{"formula": "(010)-oriented ordered Hg₀.₆Zn₀.₄Se₀.₂Te₀.₈ surface", "sg": "Cm", "case": "slab thickness = 4.5 Å", "xc": "DFT (PBE)", "ionisation energy [eV]": 5.26}
{"formula": "RbO₃Br", "sg": "R3m", "xc": "r2SCAN+D4", "low-frequency dielectric constant": 5.8}
{"formula": "(110)-oriented CsCl-type RuTi surface", "case": "slab thickness = 6.5 Å", "xc": "DFT (PBE)", "work function [eV]": 4.57}
{"formula": "ordered Sn₀.₅Si₂.₅N₄", "sg": "Pm", "xc": "r2SCAN meta-GGA", "unit-cell parameter a [Å]": 7.716, "unit-cell edge length b [Å]": 2.985, "unit-cell parameter c [Å]": 7.855, "interaxial angle β in the conventional cell [°]": 119.0}
{"formula": "Sb₂SeTe₂", "sg": "R3m", "case": "2D sheet, layer number N = 1", "xc": "r2SCAN meta-GGA", "theoretical direct gap Eg,dir [eV]": 1.010, "experiment": "bulk Sb2SeTe2 (alloy, R-3m): band gap 0.24 eV (300 K, infrared transmission)"}
{"formula": "ordered Ba₀.₅Sr₀.₅TiO₃", "sg": "I4mm", "xc": "PBE+U", "V/N [A^3/atom]": 12.8}
{"formula": "Ga₃PSb₂", "sg": "I4̄m2", "xc": "DFT (PBE)", "formation energy from the elements [eV/atom]": -0.18}
{"formula": "Ge₁₁Si", "sg": "P3m1", "xc": "PET-OMAD-S (machine-learned potential)", "C44 [GPa]": 36.42}
{"formula": "CdZnO2", "sg": "P3m1", "case": "(11-20) surface, 5.1 Å film", "xc": "DFT (PBEsol)", "surface energy [J m-2]": 0.82}
{"formula": "Sn", "case": "(111) film, about 8 Å thick", "xc": "DFT (PBEsol)", "density of states N(E) averaged over approximately EF ± 0.2 eV [states/eV per atom]": 0.590}
{"formula": "ordered PbS₀.₂₅Se₀.₂₅Te₀.₅", "sg": "P1̄", "case": "S_Se⁰, 32-atom supercell, elemental reference states", "xc": "DFT (PBE)", "E_f [eV]": 0.08}
{"formula": "(010)-oriented ordered NiGe₀.₅Si₀.₅ surface", "sg": "Pmc2₁", "case": "slab thickness = 16.9 Å", "xc": "DFT-LDA", "work function [eV]": 4.48}
{"formula": "ordered Al₀.₅In₁.₅BPAs₂", "sg": "C2", "xc": "DFT (PBE)", "average distance d_avg from In to the 4 nearest atoms [Å]": 2.562, "average distance d_avg from Al to the 4 nearest atoms [Å]": 2.411}
{"formula": "zinc-blende GaN", "sg": "F-43m", "case": "(110) surface, 8.0 Å film", "xc": "PBE0@PBE", "theoretical band gap [eV]": 3.26, "experiment": "bulk GaN (cubic, F-43m): band gap 3.3 eV"}
{"formula": "(010)-oriented ordered Hf₀.₅Ti₀.₅Si surface", "sg": "Pmc2₁", "case": "slab thickness = 10.3 Å", "xc": "DFT-LDA", "remark": "doubtful: it includes the strain energy of another functional's geometry", "surface energy [J m-2]": 2.89}
{"formula": "ZnHgSTe", "sg": "P3m1", "case": "(11-20) surface, 6.5 Å film", "xc": "HSE06+D3(BJ)", "theoretical direct gap Eg,dir [eV]": 2.291}
{"formula": "ordered Ta₀.₅Nb₀.₅P", "sg": "Cm", "case": "V_Ta⁰ (site 1 of 3), cell size N_atoms = 36", "xc": "DFT (PBEsol)", "density of states N(E) averaged over approximately EF ± 0.4 eV [states/eV per atom]": 0.388}
{"formula": "(110)-oriented MoGeSi surface", "sg": "I4mm", "case": "slab thickness = 6.8 Å", "xc": "DFT-LDA", "work function [eV]": 4.47}
{"formula": "YIn₃N₄", "sg": "Cmmm", "xc": "DFT (PBE)", "crystal density [g/cm3]": 7.536, "average nearest-neighbor distance [Å]": 2.350, "unit-cell parameter a [Å]": 6.705, "unit-cell edge length b [Å]": 9.457, "unit-cell parameter c [Å]": 3.401, "average distance d_avg from In to the 6 nearest atoms [Å]": 2.374}
{"formula": "lead titanium oxide", "sg": "R3m", "xc": "HSE03", "theoretical band gap [eV]": 3.45}
{"formula": "CrCS", "sg": "Pmn21", "xc": "MACE-MPA-0 (machine-learned potential)", "remark": "doubtful: it relaxed to a cell whose proportions differ from the given one's by over 8%", "wavenumber of the lowest-lying optical phonon at the Brillouin zone centre (negative if imaginary) [1/cm]": 139.0}
{"formula": "ordered GaTe₀.₅Se₀.₅", "sg": "R3m", "case": "As_Se, -0.5% biaxial strain in the (0001) plane (indexed on the ordered cell), 14.3% As doping", "xc": "PBE+D3(BJ)", "unit-cell parameter a [Å]": 3.919, "unit-cell parameter c [Å]": 23.91, "mean distance between the dopant and its 3 nearest neighbours [Å]": 2.466, "ΔV_atom/V_atom [%]": -1.964}
{"formula": "ordered In₀.₆Al₀.₄As₀.₈Sb₀.₂", "sg": "Cm", "case": "Si_Al (next to 4 As), substituted fraction x = 1/6", "xc": "DFT (PBE)", "unit-cell parameter a [Å]": 7.487, "unit-cell edge length b [Å]": 4.313, "unit-cell parameter c [Å]": 17.79, "mean distance between the dopant and its 4 nearest neighbours [Å]": 2.538, "ΔV_atom/V_atom [%]": 0.250}
{"formula": "Ge2BiSb3Te8", "sg": "Pm", "case": "sheet, 2 layers", "xc": "r2SCAN+rVV10", "remark": "doubtful: the gap is so narrow that the bands may be crossed or inverted", "theoretical direct gap Eg,dir [eV]": 0.070}
{"formula": "indium(III) arsenide", "case": "(110)-cut slab, approximately 9 Å thick, with N on the outermost As sites", "xc": "PBE+D3(BJ)", "ionisation energy [eV]": 4.83}
{"formula": "(110)-oriented LAH surface", "sg": "P4̄3m", "case": "slab thickness = 14.2 Å", "xc": "AM05", "ionisation energy [eV]": 6.58}
{"formula": "Al₈C₃SiGe₂", "sg": "Cm", "xc": "DFT (PBEsol)", "remark": "doubtful: it includes the strain energy of another functional's geometry", "mixing energy relative to Al₈C₃Si₃ and Al₈C₃Ge₃ in the Cm structure [meV atom⁻¹]": -3.319}
{"formula": "orthorhombic dicalcium silicide", "xc": "r2SCAN meta-GGA", "unit-cell parameter a [Å]": 7.618, "unit-cell edge length b [Å]": 4.818, "unit-cell parameter c [Å]": 9.005, "experiment": "a = 7.691, b = 4.817, c = 9.048 Å (powder, diffraction, on the paper's own axes)"}
{"formula": "V₂RuFe", "sg": "P4/mmm", "xc": "SevenNet-l3i5 (machine-learned potential)", "V/N [A^3/atom]": 12.8}
{"formula": "(001)-oriented face-centered cubic titanium surface", "case": "slab thickness = 8.1 Å", "xc": "DFT (PBEsol)", "surface energy [J m-2]": 1.80, "experiment": "Ti (phase not stated): mean surface energy 1.69 J/m² (at melting point)"}
{"formula": "(110)-oriented HfSnS₄ surface", "sg": "Imma", "case": "slab thickness = 7.7 Å", "xc": "vdW-DF", "E_vac − E_CBM [eV]": 5.19}
{"formula": "TiO2(B)", "sg": "C2/m", "case": "(100) surface, 11.7 Å film", "xc": "SCAN", "ionisation energy [eV]": 7.88, "experiment": "TiO2 (anatase, I41/amd): ionisation energy 7.3 eV (valence band maximum relative to vacuum)"}